monoclinic O1 Ra4 S3 (C2/m)
functional: HSE
theoretical band gap Eg: 3.0 eV

tetragonal ordered Ga0.4Al0.6N (I4/mmm), under 4 GPa pressure
functional: PBE0
theoretical band gap Eg: 4.2 eV
experiment: Ga0.4Al0.6N (alloy, wurtzite, P63mc): band gap 4.72 eV (film, 295 K, optical transmission)

YIn4As5 (I-4m2)
functional: HISS
theoretical band gap Eg: 1.0 eV

Fe6ZnSi (P4/mmm)
functional: PBEsol+SOC
theoretical band gap Eg: 0.0 eV

monoclinic ordered In0.25Ga0.5Al0.25Sb (Cm)
functional: HSE
theoretical band gap Eg: 0.9 eV

monoclinic Co1 Cs2 Ni1 Pd1 S4 (C2/m)
functional: LDA+U
theoretical band gap Eg: 0.0 eV

tetragonal Cl4 Rb3 Tl1 (I4/mmm), (100) in-plane biaxial strain of +1.5%
functional: HSE
theoretical band gap Eg: 4.8 eV

cubic Al4 N3 P1 (P-43m), (001) in-plane biaxial strain of +1.5%
functional: N12-SX
theoretical band gap Eg: 0.5 eV

Ca3CdO4 (Cmmm)
functional: r²SCAN
theoretical band gap Eg: 3.3 eV

rhombohedral Bi2 Cu1 O6 Ru1 (R3)
functional: HISS
remark: not the ground state; doubtful
theoretical band gap Eg: 1.7 eV

C49 hafnium digermanide, +1.5% biaxial strain in (001), no Poisson relaxation
functional: r2SCAN+D3(BJ)-ATM
theoretical band gap Eg: 0.0 eV
experiment: unstrained HfGe2 (Cmcm): band gap 0 eV (a metal, no gap)

Li6OTe2 (P-3m1)
functional: SOGGA11-X
theoretical band gap Eg: 3.9 eV